Computed values

## ferroelectric NaNO2
DFT (r2SCAN) results
bulk modulus: 30 GPa
observed: bulk modulus = 21.9 GPa (single crystal, diamond-anvil single-crystal XRD)

## orthorhombic LaLuS3 [Cmcm]
DFT (r2SCAN) results
bulk modulus: 79 GPa

## hexagonal VNiSn [P6_3/mmc]
DFT (r2SCAN) results
bulk modulus: 135 GPa

## trigonal CsTlHgF6 [P312]
r2SCAN+rVV10 results
bulk modulus: 25 GPa

## GdAlO3 perovskite
DFT (PBE) results
bulk modulus: 183 GPa
observed: bulk modulus = 191 GPa (orthorhombic perovskite, single crystal, single-crystal XRD)

## tetragonal ScCoInAl4 [P4/mmm]
DFT (r2SCAN) results
bulk modulus: 103 GPa

## tetragonal RbAuTe2 [P4/mbm]
r2SCAN+rVV10 results
bulk modulus: 22 GPa

## tetragonal NaRu2P2 [I4/mmm], no spin
DFT (r2SCAN) results
bulk modulus: 102 GPa

## Ba2ZnUO6 [Fm-3m]
DFT (r2SCAN) results
bulk modulus: 122 GPa

## Ba2PBr [R-3m]
DFT (r2SCAN) results
bulk modulus: 29 GPa

## orthorhombic K2SiN2 [Ibam], no spin
r2SCAN+rVV10 results
bulk modulus: 53 GPa

## orthorhombic WReSi [Pnma], no spin
DFT (r2SCAN) results
bulk modulus: 293 GPa